DFT results

formula & space group & system & method & remark & VBM depth below vacuum [eV] & experiment \\
\hline
BaSeS$_{3}$ & P2$_{1}$/m & (100) face, film thickness 16.3 Å & LAK & - & 5.06 & - \\
ordered Hg$_{0.5}$Zn$_{0.5}$S & P3m1 & (11$\bar{2}$0) face, film thickness 4.0 Å & HSE06@PBE & - & 6.86 & - \\
ordered chalcopyrite zinc tin diphosphide & - & (110) face, film thickness 6.0 Å & GGA-PBE & - & 5.08 & ZnSnP2 (I-42d): ionisation energy 5.2 eV \\
MgZnO2 & P3m1 & (11-20) surface, 4.9 Å film & GGA-PBE & - & 5.63 & - \\
SnCdPbTe$_{3}$ & P3m1 & (11$\bar{2}$0) face, film thickness 8.8 Å & GGA-PBEsol & - & 4.65 & - \\
Bi$_{5}$SbTe$_{9}$ & Cm & 2D form, 2 monolayers & rVV10 & - & 5.18 & - \\
2H-aluminum monophosphide & - & (11$\bar{2}$0) face, film thickness 9.7 Å & r²SCAN & - & 6.04 & - \\
matlockite-type SrFCl & P4/nmm & (100) face, film thickness 8.3 Å & vdW-DF2 & - & 6.70 & - \\
niobium(III) nitride & I4$_{1}$md & (110) face, film thickness 7.2 Å & r²SCAN+rVV10 & - & 2.87 & - \\
TeO2 & P212121 & (010) surface, 4.9 Å film & GGA-PBE & - & 5.03 & - \\
Janus PtSSe & - & 2D form, 3 monolayers & MS2 & doubtful & 5.77 & - \\
ordered Cd$_{0.25}$Zn$_{0.75}$O & P3m1 & (11$\bar{2}$0) face, film thickness 6.6 Å & HSE06@PBE & - & 7.33 & - \\
HfO2 & Pca21 & (100) surface, 10.5 Å film & GGA-PBE & - & 7.03 & - \\
RbCsGeF$_{6}$ & F$\bar{4}$3m & (110) face, film thickness 12.7 Å & LDA & - & 8.36 & - \\
wurtzite aluminium arsenide & P6$_{3}$mc & (10$\bar{1}$0) face, film thickness 10.4 Å & GGA-PBEsol & - & 5.38 & AlAs (F-43m): ionisation energy 6 eV \\
ilmenite cadmium metastannate & - & (11$\bar{2}$0) face, film thickness 5.5 Å & revPBE & - & 6.30 & - \\
ZnGeN2 & R3m & (11-20) surface, 6.4 Å film & GGA-PBEsol & - & 5.65 & - \\
alpha-cristobalite SiO2 & P41212 & (001) surface, 7.1 Å film & GGA-PBE & - & 8.09 & SiO2 (amorphous): ionisation energy 9.4 eV \\
AlScMgO$_{4}$ & R3m & (11$\bar{2}$0) face, film thickness 8.2 Å & PBE+D2 & - & 5.65 & - \\
thallium bismuth ditelluride & R$\bar{3}$m & (11$\bar{2}$0) face, film thickness 9.0 Å & GGA-PBEsol & - & 4.49 & - \\
Bi2Te3 & R-3m & sheet, 2 layers & PBEsol+D3(BJ) & - & 5.02 & Bi2Te3 (R-3m): ionisation energy 5.3 eV (photoemission threshold) \\
ordered Ge$_{0.75}$Si$_{0.25}$ & Imm2 & (010) face, 13.1-Å-thick slab passivated with hydrogen & HSE06@PBE & - & 4.52 & - \\
GaBAs$_{2}$ & R3m & (11$\bar{2}$0) face, film thickness 7.4 Å & SCAN & - & 5.24 & - \\
Ge5SSe2Te2 & Cm & (010) surface, 6.0 Å film & revTPSS & doubtful: the cell's symmetry or starting geometry may have kept it from a lower structure & 4.81 & - \\